Calculated properties

## magnesium metasilicate post-perovskite, Pt_Si, 25% Pt substitution
HSE06 results
calculated widest gap near the Fermi level: 3.936 eV
calculated gap between filled and empty levels: 3.936 eV
measured: undoped MgSiO3 (enstatite, Pbca): band gap = 8.8 eV (300 K, normal-incidence specular reflectance)

## PdPtSn₂S₈ in P1̄
rev-vdW-DF2 results
formation energy: -0.5 eV per atom

## MnSnSb₂O₈ (010) in Cmmm, 6.8 Å thick film
PBEsol results
remark: not the ground state
density of states within about 0.2 eV of the Fermi level: 0.177 states/eV per atom
spin polarisation near the Fermi level: 72.15 %
largest spin moment on one atom: 3.935 μB

## Cd₂Zn₄S₃Se₃ in Pmm2
HSE06 results
calculated widest gap near the Fermi level: 2.133 eV
calculated gap between filled and empty levels: 2.133 eV

## V₅Pd in C2/m
WC results
calculated band gap: 0.0 eV

## Pd₃Cu in P6₃/mmc
PBEsol results
volume: 14 Å³ per atom

## KCu₄S₃ in P4/mmm, Ba_K, 1 out of 4
r2SCAN results
density of states within about 0.4 eV of the Fermi level: 0.437 states/eV per atom

## Nb₁₃Au₃ in Amm2, neutral Au_Nb (site 2 of 7), Nb-rich environment, 32 atoms per supercell
PBEsol results
formation energy: 0.3 eV

## Zn2In2O5 in R3m, P substituting for O (site 5 of 5), 1 in 20
r2SCAN results
lattice constant a: 3.456 Å
lattice constant c: 34.76 Å
mean distance from the doped site to its nearest neighbour: 2.189 Å
change in volume per atom: 3.285 %

## Pb₃SSeTe (010) in P2₁/m, 8.7 Å thick film
PET-MAD-S 1.6 (machine-learned potential) results
surface energy: 0.3 J/m²

## Nb3Te4 in P63/m, In substituting for Nb, 1 in 18
r2SCAN+SOC results
density of states within about 0.4 eV of the Fermi level: 0.391 states/eV per atom

## Mg3HfNi4 in P4/mmm, (110) surface, 6.5 Å film
HSE06 results
work function: 4.1 eV

## La₅Ag in P4/mmm, Cd_Ag, 1 out of 4
PBEsol results
substitution energy: -0.1 eV

## Sm3YRh4 in Im-3m
LDA results
net magnetic moment: 2.0 μB per atom

## wurtzite cadmium oxide in P6₃mc
LDA results
volume: 16 Å³ per atom
measured: CdO (Fm-3m): volume = 12.94 Å³/atom (diffraction)

## IrIn₈O₈ in I4/mmm, Pb_In (site 2 of 2), 1 out of 16
LDA results
remark: doubtful: it includes the strain energy of another functional's geometry
substitution energy: 0.1 eV

## LaCoGe₃ (100) in I4mm, 8.6 Å thick film
optPBE-vdW results
calculated band gap: 0.0 eV
measured: bulk LaCoGe3 (I4mm): band gap = 0 eV (a metal, no gap)

## Pd4Ni5 in I4/mmm
SOGGA results
net magnetic moment: 0.5 μB per atom

## K2HF in P4/mmm
HSE06 results
calculated widest gap near the Fermi level: 5.150 eV
calculated gap between filled and empty levels: 5.150 eV

## Sc5IrZn4 in P4/mmm
MACE-MPA-0 (machine-learned potential) results
elastic constant C44: 63.87 GPa
Poisson's ratio (Hill average): 0.255
longitudinal speed of sound in a polycrystal: 4.622 km/s
transverse speed of sound in a polycrystal: 2.652 km/s
elastic Debye temperature: 333.4 K

## SrGe₂I₆ in C2/m, 2D form, thickness 1 layer
HSE06 results
electron affinity: 3.5 eV

## ordered Sc₂In₀.₅Al₀.₅, (112̄0)-cut slab, ~7 Å thick, outermost Al replaced by Ge
r2SCAN results
work function: 3.7 eV

## Ta₅WRu₄ in P4/mmm
PET-OMAD-S (machine-learned potential) results
lowest optical phonon at the zone centre (negative if imaginary): 49.97 cm⁻¹

## CaPtZn3 in Cmcm, (110) surface, 15.4 Å film
PBEsol results
work function: 4.0 eV